DFT results

rhombohedral GeBi₂SeTe₃ in R3m, +3.6% (112̄0) biaxial strain | BEEF-vdW (remark: without LO-TO splitting) | ω_max(Γ): 170 cm^-1
BeHg2Zn2Se5 in I-4m2, -1.2% uniaxial strain along [100] | GGA-PBEsol | strain energy: 0.699 meV per atom | uniaxial stress σ (positive in tension): -0.797 GPa
SrAgSi3 in I4mm, +2.4% biaxial strain in the (110) plane, other dimensions held | r²SCAN (remark: without LO-TO splitting) | ω_max(Γ): 334 cm^-1
rhombohedral B₇N₂P₄As in R3m | GGA-PBEsol | B0: 186 GPa
c-boron arsenide, +1.6% [110] uniaxial strain, lateral dimensions fixed | GFN1-xTB (tight binding) (remark: without LO-TO splitting) | ω_max(Γ): 696 cm^-1 [expt.: unstrained BAs (zinc blende, F-43m): highest zone-centre phonon = 697.7 cm⁻¹ (single crystal, Raman spectroscopy)]
TaAgAl2 in P4/mmm | GGA-PBEsol (remark: without LO-TO splitting) | ω_max(Γ): 287 cm^-1
AlGaSe3 in Cc | WC | formation energy: -0.68 eV/atom
hexagonal PtMn₃ in P6₃/mmc | PBEsol+DMFT | largest local d moment surviving at long times in the paramagnet: 0.264 μ_B | largest equal-time local magnetic moment of any d shell: 2.083 μ_B | mass enhancement factor: 1.462
monoclinic Pt₄LaCa in C2/m | r²SCAN | DOS within ~0.4 eV of EF: 0.615 states/eV per atom
hexagonal CuAuBa in P6̄m2 | PET-OMat-S (machine-learned potential) | G_VRH: 18.60 GPa | E_VRH: 48.94 GPa | elastic modulus C11: 73.73 GPa | elastic modulus C12: 42.10 GPa | elastic modulus C13: 28.08 GPa | elastic modulus C33: 60.53 GPa
hexagonal Ga₂Ag₃Sr in P6/mmm | GGA-PBEsol | volume: 20.2 Å³/atom
monoclinic Zn₂SnMgTe₄ in C2/m | GGA-PBEsol | DOS within ~0.2 eV of EF: 0.155 states/eV per atom | G_VRH: 26.65 GPa | E_VRH: 68.95 GPa | Voigt-Reuss-Hill Poisson ratio ν_VRH: 0.294 | speed of sound (longitudinal, polycrystalline): 3.768 km/s | transverse sound velocity vt of the polycrystalline aggregate: 2.036 km/s
monoclinic Al₂Sr₃As₄ in C2/c, external pressure of 1.5 GPa | HSEsol | calculated band-gap energy: 1.70 eV
trigonal ordered W₀.₅Mo₀.₅S₀.₂₅Se₁.₇₅ in P3m1 | HISS | calculated band-gap energy: 0.93 eV
rhombohedral strontium hexafluorotitanate (SrTiF₆) in R3̄m | GGA-PBEsol | volume: 12.9 Å³/atom
orthorhombic Si₂CN₄ in Aea2 | HSE | calculated band-gap energy: 5.78 eV
tetragonal potassium niobate, uniaxial [001] strain of -3% | GGA-PBEsol (remark: without LO-TO splitting) | ω_max(Γ): 545 cm^-1 [expt.: unstrained KNbO3 (orthorhombic perovskite, Amm2): highest zone-centre phonon = 600 cm⁻¹ (ceramic, 300 K, Raman)]
triclinic GaSc₄B₃O₁₂ in P1̄ | GGA-PBEsol | elastic Debye temperature θD: 416.4 K
orthorhombic Pd₂GeSb in Pmc2₁ | PET-OMAD-S (machine-learned potential) (remark: without LO-TO splitting) | ω_max(Γ): 208 cm^-1
tungstenite (tungsten disulfide) in P6₃/mmc, +1.5% (0001) biaxial strain | vdW-DF3-opt2 | volume: 18.3 Å³/atom [expt.: unstrained WS2 (P63/mmc): volume = 17.68 Å³/atom (diffraction)]
tetragonal ZnLiKTe₂ in I4̄m2 | r²SCAN | volume: 28.7 Å³/atom
triclinic ordered PbHg₂Se₁.₅S₁.₅ in P1 | HSE (remark: doubtful: it relaxed to a cell whose proportions differ from the given one's by over 8%) | volume: 30.5 Å³/atom
trigonal Pt₃S₂Se₂Te₂ in P3m1 | r2SCAN+D3(BJ) | lattice parameter a: 3.783 Å | cell parameter along the c axis: 15.41 Å | mass per unit volume: 9.235 g/cm3 | average distance from each atom to its closest neighbor: 2.526 Å
trigonal ordered Mg₀.₂₅Hg₀.₅Zn₀.₂₅Te in P3m1 | r²SCAN (remark: without LO-TO splitting) | ω_max(Γ): 262 cm^-1
tetragonal InCuAg in I4mm, -4.5% (100) biaxial strain | r²SCAN | DOS within ~0.2 eV of EF: 0.237 states/eV per atom | average band velocity magnitude at EF: 12.23 10⁵ m/s | strain energy: 3.929 meV per atom | half-trace of the in-plane stress tensor (compression negative): -0.953 GPa
monoclinic Zn₂Pt₄Y₃Ca in C2 | GGA-PBEsol | elastic Debye temperature θD: 244.3 K
rhombohedral ordered InP₀.₂Sb₀.₈ in R3m, +3% equibiaxial strain in (0001), other strain components zero | HSE | DOS within ~0.2 eV of EF: 0.034 states/eV per atom | strain energy: 19.64 meV per atom | half-trace of the in-plane stress tensor (compression negative): 2.956 GPa
Mg2AsCl in P4/mmm | MS0 | volume: 20.3 Å³/atom
rhombohedral AuPt₄ in R3̄m | r2SCAN+D3(BJ)-ATM | formation energy: 0.02 eV/atom
monoclinic Al₃In₃As₂N₃Sb in Cm | r²SCAN | average distance between As and its 4 nearest neighbours: 2.480 Å | average distance between N and its 4 nearest neighbours: 2.142 Å
monoclinic AlZn₃Sr₂ in Cm | PET-MAD-S 1.6 (machine-learned potential) (remark: without LO-TO splitting) | ω_max(Γ): 232 cm^-1
triclinic Cu₂TeI₅Br in P1 | HSE06+D3(BJ) | G_VRH: 10.47 GPa | E_VRH: 26.77 GPa | ω_max(Γ) of the simulation cell: 193.7 cm^-1 | E_mix (ref. Cu₂TeBr₆ and Cu₂TeI₆, both R3̄): 3.334 meV per atom | Voigt-Reuss-Hill Poisson ratio ν_VRH: 0.278